DFT results

DFT-PBE run on AlCo2O4 (space group Imma, No. 74), Cu_Co (4-fold site), 1/8 substitution finished: unit-cell parameter a = 5.738 angstrom, b = 5.750 angstrom, c lattice constant = 8.150 angstrom, average nearest-neighbor distance at the 4-coordinate dopant site = 1.978 angstrom, relative change in volume per atom = 0.145 %
DFT-PBEsol run on ZnN2H4Se (space group P2_1, No. 4), Cd_Zn, 1/4 substitution finished: unit-cell parameter a = 3.924 angstrom, b = 6.462 angstrom, c lattice constant = 7.275 angstrom, d_avg (doped site to nearest atom) = 2.295 angstrom, relative change in volume per atom = 3.462 %
DFT-PBE run on MgCd3HgTe5 (space group Imm2) finished: unit-cell parameter a = 4.682 angstrom, b = 4.682 angstrom, c lattice constant = 32.84 angstrom, crystallographic density Dx = 5.536 g/cm^3, mean nearest-neighbor separation = 2.853 angstrom, closest atom–atom distance = 2.824 angstrom
DFT-r2SCAN run on ordered Ga0.5Al0.5N (space group Cm, No. 8), Si_Ga (site 1 of 3), 1/9 substitution finished: unit-cell parameter a = 11.56 angstrom, b = 3.143 angstrom, c lattice constant = 7.450 angstrom, average nearest-neighbor distance at the 4-coordinate dopant site = 1.774 angstrom, relative change in volume per atom = 0.011 %
DFT-PBEsol run on B2 CoFe (space group Pm-3m, No. 221) finished: unit-cell parameter a = 2.799 angstrom, crystallographic density Dx = 8.691 g/cm^3, mean nearest-neighbor separation = 2.424 angstrom, closest atom–atom distance = 2.424 angstrom; vs expt.: a = 2.855 Å (CsCl type (B2)), density = 8.23 g/cm³ (wairauite, calculated from X-ray cell)
DFT-PBEsol run on WGeSi (space group I4mm), Bi substituting for Si, 1 in 9 finished: unit-cell parameter a = 3.291 angstrom, c lattice constant = 8.137 angstrom, average nearest-neighbor distance at the 10-coordinate dopant site = 2.776 angstrom, relative change in volume per atom = 3.702 %
DFT-PBEsol run on Zn3CdS2Se2 (space group P3m1, No. 156), In_Zn (site 1 of 3), 16.7% In doping finished: unit-cell parameter a = 3.963 angstrom, c lattice constant = 13.61 angstrom, average nearest-neighbor distance at the 4-coordinate dopant site = 2.712 angstrom, relative change in volume per atom = 4.721 %
PBE+D3(BJ) run on WZnO4 (space group C2/c, No. 15) finished: unit-cell parameter a = 6.463 angstrom, b = 12.86 angstrom, c lattice constant = 4.793 angstrom, crystallographic density Dx = 6.989 g/cm^3, mean nearest-neighbor separation = 1.854 angstrom, conventional unit-cell parameter β = 131.7 °; vs expt.: WZnO4 (P2/c): density = 7.8 g/cm³ (experimental density)
DFT-PBEsol run on wurtzite CdS (space group P6_3mc, No. 186) finished: unit-cell parameter a = 4.122 angstrom, c lattice constant = 6.707 angstrom; vs expt.: a = 4.136, c = 6.714 Å
rev-vdW-DF2 run on MoO3-II (space group P21/m) finished: unit-cell parameter a = 3.902 angstrom, b = 3.703 angstrom, c lattice constant = 7.260 angstrom; vs expt.: a = 3.954, b = 3.687, c = 7.095 Å (on the paper's own axes)
DFT-PBEsol run on SnGeSi (space group C2/m, No. 12) finished: unit-cell parameter a = 13.70 angstrom, b = 4.172 angstrom, c lattice constant = 5.886 angstrom, crystallographic density Dx = 4.788 g/cm^3, mean nearest-neighbor separation = 2.447 angstrom, conventional unit-cell parameter β = 115.2 °
PBE+D3(BJ) run on HfTiSe2Te2 (space group P2/m), Bi substituting for Se, 1 in 8 finished: unit-cell parameter a = 6.395 angstrom, b = 3.687 angstrom, c lattice constant = 6.365 angstrom, average nearest-neighbor distance at the 3-coordinate dopant site = 2.995 angstrom, relative change in volume per atom = 0.813 %
DFT-PBE run on Al4GaP5 (space group Cm) finished: unit-cell parameter a = 6.744 angstrom, b = 3.897 angstrom, c lattice constant = 16.05 angstrom, crystallographic density Dx = 2.644 g/cm^3, mean nearest-neighbor separation = 2.383 angstrom, average distance from Al to its 4 nearest neighbors = 2.384 angstrom
DFT-PBE run on HfCaO2F2 (space group R3m, No. 160) finished: unit-cell parameter a = 3.721 angstrom, c lattice constant = 18.84 angstrom, crystallographic density Dx = 6.361 g/cm^3, mean nearest-neighbor separation = 2.170 angstrom, closest atom–atom distance = 1.958 angstrom
PBE+D3(BJ) run on ordered SnS1.75Se0.25 (space group Pm, No. 6) finished: unit-cell parameter a = 5.838 angstrom, b = 7.377 angstrom, c lattice constant = 6.387 angstrom, conventional unit-cell parameter β = 90.01 °
DFT-PBEsol run on CoRh (space group P-6m2, No. 187) finished: unit-cell parameter a = 2.618 angstrom, c lattice constant = 4.132 angstrom, crystallographic density Dx = 10.96 g/cm^3, mean nearest-neighbor separation = 2.560 angstrom, average distance from Co to its 12 nearest neighbors = 2.589 angstrom